Calculated properties

crystal & symmetry & case & functional & remark & result & experiment \\
\hline
Hf2InN & R3m & neutral N interstitial, 28-atom cell & r²SCAN+D3(BJ)-ATM & - & density of states within about 0.4 eV of the Fermi level 0.362 states/eV per atom & - \\
Cs2AlGaC4O12 & #2 & - & r²SCAN & doubtful & hole mass (harmonic mean over directions) 4.844 m_e & - \\
InPd2SbBi & C2/m & - & r²SCAN & - & mean distance from Sb to its 9 nearest neighbours 3.095 Å & - \\
HfZr2TiN4 & #156 & (11-20) surface, 6.2 Å film & r²SCAN & - & mean distance to the nearest neighbour 2.083 Å; distance between the film's outermost nuclei 4.657 Å; shortest distance between two atoms 1.950 Å & - \\
ScAu8Ag2 & - & (100) film, about 14 Å thick (on the ordered crystal's own axes) & r²SCAN & - & calculated band gap 0.0 eV & - \\
SrPb2Te3 & #164 & (11-20) surface, 11.5 Å film & HISS & - & ionization potential 4.8 eV & - \\
MnVP2O8F2 & #2 & neutral oxygen self-interstitial, 28-atom cell & r²SCAN+rVV10 & - & net spin moment of the cell 8 μB; largest spin moment on one atom 3.432 μB & - \\
Ag8Cu & P-1 & (001) surface, 12.2 Å film & HSE06 & - & work function 4.0 eV & - \\
IrRh2In3 & - & (010) film, about 13 Å thick ({110} on the underlying cubic axes), with Zn for the outermost In & HSE06 & - & density of states within about 0.2 eV of the Fermi level 0.324 states/eV per atom & - \\
Tl2Pb2Se3 & #2 & substitutional antimony on the lead site, 1 in 8 & LDA & doubtful: it includes the strain energy of another functional's geometry & substitution energy 0.9 eV & - \\
Mg4Zn3 & #176 & (0001) surface, 4.6 Å film & optPBE-vdW & doubtful: the k-mesh, or the interpolation on it, may be too coarse & density of states within about 0.2 eV of the Fermi level 0.287 states/eV per atom & - \\
Ca2AsI & #166 & neutral missing calcium atom, 28-atom cell, from the pure elements & LDA & doubtful: it includes the strain energy of another functional's geometry & defect formation energy 4.9 eV & - \\
zirconium silicate & #31 & - & r²SCAN & - & volume 11 Å³ per atom & ZrSiO4 (I41/amd): volume = 10.91 Å³/atom (diffraction) \\
CsIrS2 & P63/mmc & (11-20) surface, 9.4 Å film & HSE06 & - & calculated band gap 1.3 eV & - \\
SnZrCl6 & #148 & substitutional silver on the tin site, 1 in 4 & LAK & doubtful: it includes the strain energy of another functional's geometry & substitution energy 2.1 eV & - \\
BeHg5Te6 & Cm & (010) surface, 13.5 Å film & r²SCAN & - & mean distance to the nearest neighbour 2.662 Å; distance between the film's outermost nuclei 12.21 Å; shortest distance between two atoms 2.430 Å & - \\
Sr4PbS5 & I4/m & (110) surface, 6.7 Å film & PBEsol & - & electron affinity 1.7 eV & - \\
La3Rh2In3 & P-62m & - & r²SCAN+SOC & doubtful: it includes the strain energy of another functional's geometry & energy of formation -0.7 eV per atom & - \\
MgIrCoAl & F-43m & (110) surface, 8.4 Å film & HSE06 & - & density of states within about 0.2 eV of the Fermi level 0.261 states/eV per atom; spin polarisation near the Fermi level -16.60 %; largest spin moment on one atom 1.876 μB & - \\
B2NP & #115 & - & LDA & doubtful & mean electronic relative permittivity 8.098; long-wavelength refractive index (mean over directions) 2.846 & - \\
Ga2Se2Te & #109 & substitutional chromium on the gallium site, 1 in 16 & PBEsol & doubtful & calculated widest gap near the Fermi level 0.335 eV & - \\
Cd2Zn3S3Se2 & Cm & neutral Cd-on-Zn antisite (site 1 of 3), 30-atom cell & HSE06 & - & calculated widest gap near the Fermi level 1.737 eV; calculated gap between filled and empty levels 1.737 eV & - \\
BaMnCO3F2 & #176 & neutral missing barium atom, 48-atom cell & GAM & - & net spin moment of the cell 28 μB & - \\
ordered Zr0.6Ti0.4N & #71 & (010) surface, 6.7 Å film & PBEsol & - & calculated band gap 0.0 eV & - \\